r2SCAN meta-GGA predicts that Bi6O12U (R-3) has a formation energy of -1.74 eV/atom.

HSE06 hybrid DFT predicts that Mg3N4W (Pmn2_1) has a formation energy of -0.91 eV/atom.

r2SCAN meta-GGA gives FeNiSi (Pnma) a largest atomic moment of 2.33 μB, a magnetisation of 0.00 T, a size of the spin polarisation at Fermi level of 0.00 % and a lead of parallel spins over the best other order of -48 meV per magnetic atom.

r2SCAN meta-GGA predicts that an Al3W(3 1 2) slab (C2/m) has a surface energy of 1.73 J/m2.

DFT (PBEsol) predicts that V3WTe2 (C2/m) has a density of 9.48 g/cm³, an energy above competing phases of 171 meV/atom and a states at Fermi level of 0.71 per eV per atom.

r2SCAN+rVV10 predicts that WC-type HfS has a density of 10.30 g/cm³, an energy above competing phases of -175 meV/atom, a cohesive energy of 6.62 eV/atom and a states at Fermi level of 0.06 per eV per atom.

r2SCAN+rVV10 predicts that AlCuHg2Te4 (I-4) has a density of 6.81 g/cm³, an energy above competing phases of -5 meV/atom and a cohesive energy of 2.71 eV/atom.

G0W0 from r2SCAN predicts that Ba2CF12LiO3RbTh4 (C2/m) has a calculated band gap by G0W0 of 3.85 eV.

HSE06 hybrid DFT gives FeTaO4 (P2/c) a largest atomic moment of 4.06 μB, a magnetisation of 0.00 T and a lead of parallel spins over the best other order of -12 meV per magnetic atom. When FeTaO4 (P42/mnm) is measured, the ordered moment is 2.96 μB (for Fe, 77 K).

r2SCAN meta-GGA gives CoFe5N6 (C2) a magnetic moment of 0.00 μB/atom.

SCAN gives a He interstitial in KLa2NaO8V2 (P4mm) (remark: in a cell of 28 atoms) a binding energy of one added He atom of -0.33 eV and a volume that one added He atom takes up of 5.8 Å³.

HSE06 hybrid DFT gives BiFeO3 (Pcca) a volume of 14.4 Å³/atom. As measured, BiFeO3 (R3c) has a volume of 12.48 Å³/atom (diffraction).

the study of adsorption in HSE06+D4 (starting from r2SCAN+rVV10's structures) gives a defect chalcopyrite CdIn2Te4(1 1 0) slab (I-4) an adsorption energy of O by HSE06+D4 of 1.60 eV, an adsorption energy of S by HSE06+D4 of 0.37 eV and an adsorption energy of O less that of S by HSE06+D4 of 1.23 eV.

r2SCAN+rVV10 gives I2Nb40Rb2Sb11Te4 (Imm2) a mean surface energy of the equilibrium shape of 0.33 J/m², a share of the equilibrium shape on its main form of face of 88 %, a flatness of the equilibrium shape of 12.77, an elongation of the equilibrium shape of 1.01 and a sphericity of the equilibrium shape of 0.38.

DFT (PBEsol) predicts that CLa12Ru36Si23 (P-6m2) has a formation energy of -0.62 eV/atom.

r2SCAN meta-GGA gives AsC4HfNb2Ti2 (P6_3/mmc) a magnetic moment of 0.00 μB/atom.

r2SCAN meta-GGA predicts that CuLi3O8Si2Sr2 (P2) has a density of 4.07 g/cm³, an energy above competing phases of 48 meV/atom and a cohesive energy of 5.45 eV/atom.

r2SCAN+rVV10 predicts that the (123) surface of Tl4TiO4 (P42/n) has a surface energy of 0.37 J/m2.

r2SCAN+rVV10 predicts that C24Ca3F2 (P6/mmm) has a volume of 10.6 Å³/atom.

r2SCAN+rVV10 gives Ca2N2OSn (P-3m1) a bulk modulus of 148 GPa.

r2SCAN meta-GGA predicts that La4O9Y2 (C2/m) has a formation energy of -3.74 eV/atom.

r2SCAN meta-GGA gives a Cr4LiN5(10-14) slab (R-3m) a work function of 4.62 eV.

r2SCAN+rVV10 predicts that CoGaS3 (P321) has a density of 4.05 g/cm³, an energy above competing phases of 96 meV/atom and a cohesive energy of 4.03 eV/atom.

r2SCAN+rVV10 gives a Ge3O24Se8Sn(0 1 -1) slab (P-1) a surface energy of 0.73 J/m2.

r2SCAN+rVV10 gives CsErS2 (P6_3/mmc) (remark: 4f levels left out) a calculated least direct gap of 3.17 eV.

DFT (PBEsol) predicts that AlPd4SnY2 (P4/mmm) has a bulk modulus of 125 GPa.

r2SCAN meta-GGA gives As2NiRb2 (Cmcm) a bulk modulus of 22 GPa.

rev-vdW-DF2 gives Bi2S2Te (Pnma) a density of 6.84 g/cm³ and an energy above competing phases of 57 meV/atom.

r2SCAN meta-GGA gives an Al3Co2Ru(10-13) slab (P-3m1) (spin polarization neglected) a surface energy of 2.81 J/m2.

r2SCAN+rVV10 predicts that an Al3As3MgTe(11-20) slab (P3m1) has an ionization potential of 5.17 eV.

the study of doping limits (r2SCAN+rVV10, against HSE06's band edges) gives Ba2InSbSe5 (Cmc2_1) a n-type doping limit below the conduction-band bottom of 0.36 eV.

r2SCAN meta-GGA gives GaIrO12W2Y2 (P2_1) a density of 7.94 g/cm³, an energy above competing phases of 37 meV/atom and a cohesive energy of 6.34 eV/atom.